With GGA-PBEsol, we obtain for the (001) surface of Pd2Ni3 (C2/m) (16.4 Å film) a WF of 4.63 eV.
With PBE0, we obtain for a Pb substitutional on Ag in RbAgO (I4/mmm) (1 in 12) a calculated maximum bandgap in the neighbourhood of the Fermi energy of 1.762 eV, a calculated energy gap between occupied and unoccupied states of 1.556 eV and a highest spin moment of any atom of 0.210 μB.
With GGA-PBE, we obtain for a neutral Mg-site vacancy (site 3 of 4) in Mg7La (P4/mmm) (under +2% of biaxial strain in the (001) plane, 64-atom cell) a N(E) within ~0.4 eV of EF of 0.550 states/eV per atom.
Calculations on HfTaCN (P1) with GGA-PBEsol yield a N(E) within ~0.4 eV of EF of 0.256 states/eV per atom.
Calculations on a neutral O-site vacancy (3-fold site) in ordered H2Cd0.5Zn0.5O2 (P2/m) (30-atom cell, from the pure elements) with r2SCAN+D4 (remark: doubtful: it includes the strain energy of another functional's geometry) yield a formation enthalpy of 3.40 eV.
With GGA-PBE, we obtain for the (001) surface of monoclinic ZrO2 (P21/c) (10.4 Å film) an electron affinity (EA) of 3.42 eV. Measurements on ZrO2 (phase not stated) find an electron affinity of 2.5 eV.
With r²SCAN, we obtain for Cd3WN4 (Pmn21) a theoretical density of 7.749 g cm⁻³, a mean NN distance of 2.019 Å, a unit-cell edge length a of 7.018 Å, a lattice parameter b of 6.098 Å, a c-axis length of 5.780 Å and an avg. distance from Cd to its 4 NNs of 2.265 Å.
With PBEsol+D3(BJ), we obtain for a sheet of H3OF (Pnma) (2 layers) an ionization energy of 8.90 eV.
With HSE06@PBE, we obtain for the (001) surface of bismuth selenochloride (BiSeCl) (Pnma) (15.6 Å film) a calculated E_gap of 2.33 eV.
Calculations on an ultrathin sheet of ordered GaTe0.5Se0.5 (P3m1) (3 layers) with PBE+D3 (remark: doubtful) yield an ionization energy of 5.23 eV.
Calculations on the (100) surface of D022 zirconium trialuminide (5.9 Å film) with GGA-PBE yield a specific surface energy of 1.75 J m⁻².
Calculations on ordered MoS0.25Se1.75 (Pm) with PBE+D3(BJ) yield a calculated maximum bandgap in the neighbourhood of the Fermi energy of 0.705 eV and a calculated energy gap between occupied and unoccupied states of 0.705 eV.
Calculations on ordered W0.25Mo0.75S2 (P-6m2) with PBE+D3(BJ) yield a formation energy of -1.01 eV per atom.
With PBE+D3(BJ), we obtain for an ultrathin sheet of Cd2HgCl6 (C2/m) (1 layer) a formation energy of -0.96 eV per atom.
Calculations on MnCo (P4/mmm) with PET-OMat-S (machine-learned potential) yield an average volume per atom of 10.7 A^3/atom.
With PET-OMat-S+D3(BJ) (machine-learned potential), we obtain for an ultrathin sheet of Janus SnSSe (3 layers) a cleavage energy Ecl of 0.36 J m⁻².
With PBE+D2, we obtain for Si4GeC3 (P-43m) an average volume per atom of 12.6 A^3/atom.
With AM05, we obtain for the (100) surface of stishovite (silicon dioxide) (P42/mnm) (14.7 Å film) (remark: doubtful: it includes the strain energy of another functional's geometry) a specific surface energy of 1.39 J m⁻². As measured, SiO2 (amorphous, fused silica) has a mean surface energy of 0.3 J/m² (approximate, solid-vapour).
With r²SCAN, we obtain for neutral antisite Sc on the In sublattice in YScInN3 (P3m1) (24-atom cell, from the pure elements) a formation enthalpy of -4.26 eV.
Calculations on AgBiS2 (R-3m) with GGA-PBEsol yield an average volume per atom of 21.2 A^3/atom. Measurements on AgBiS2 (P-3m1) find a volume of 22.79 Å³/atom (diffraction).
With r2SCAN+rVV10+SOC, we obtain for a sheet of B2CTe (R3m) (3 layers) a calculated E_gap of 0.00 eV.
With vdW-DF-cx, we obtain for a W substitutional on Mo (site 1 of 2) in ordered Ta0.5Nb0.5MoP2 (Amm2) (1 in 6) a N(E) within ~0.4 eV of EF of 0.423 states/eV per atom.
Calculations on the (100) surface of ordered Ge0.5Si0.5O2 (P-421m) (6.5 Å film) with GGA-PBE yield an electron affinity (EA) of 5.53 eV.
With GGA-PBE, we obtain for a neutral O-site vacancy (4-fold site) in hexagonal lanthanum(III) oxide (P-3m1) (30-atom cell) a calculated maximum bandgap in the neighbourhood of the Fermi energy of 3.083 eV and a calculated energy gap between occupied and unoccupied states of 0.535 eV. Measurements on undoped La2O3 (P-3m1) find a band gap of 5.7 eV.
With MACE-MPA-0 (machine-learned potential), we obtain for chalcopyrite ZnSiP2 (I-42d) a formation energy of -0.33 eV per atom. As measured, ZnSiP2 (I-42d) has a formation enthalpy of -123.9 kJ/mol, or -0.321 eV/atom.
With GGA-PBEsol, we obtain for an O substitutional on F in Cs2CuF6 (Fm-3m) (16.7% O) (remark: doubtful) a N(E) within ~0.4 eV of EF of 0.806 states/eV per atom, a total spin moment per cell of 0.000 μB, a highest spin moment of any atom of 0.000 μB and a spin polarisation near the Fermi level of 14.42 %.
Calculations on the (010) surface of ordered Si0.5Ge0.5 (Ama2) (5.5 Å film, hydrogen-capped) with PBE0@PBE yield an ionization energy of 5.99 eV.
Calculations on a Te substitutional on P in MnP-type iron monophosphide (Pnma) (under +4.5% of biaxial strain in the (001) plane, 1 in 16) with r2SCAN+rVV10 (remark: doubtful: it includes the strain energy of another functional's geometry) yield a substitution energy E_sub of 2.47 eV.
Calculations on Ru substituting for Ir in SrIr2 (Fd-3m) (1 in 16) with GGA-PBEsol (remark: doubtful: the average over energy may be far from the value at the Fermi level itself, and can even change the other way) yield a N(E) within ~0.4 eV of EF of 0.955 states/eV per atom.
Calculations on SrCaTiSnO6 (Pmmm) with rigid-ion Morse (force field) yield an average volume per atom of 12.5 A^3/atom.
Calculations on Sc2AlN3 (C2/c) with PET-OMat-S (machine-learned potential) yield a formation energy of -1.64 eV per atom.
Calculations on the (001) surface of scheelite-type NaO4I (11.4 Å film) with HSEsol yield an electron affinity (EA) of 5.57 eV.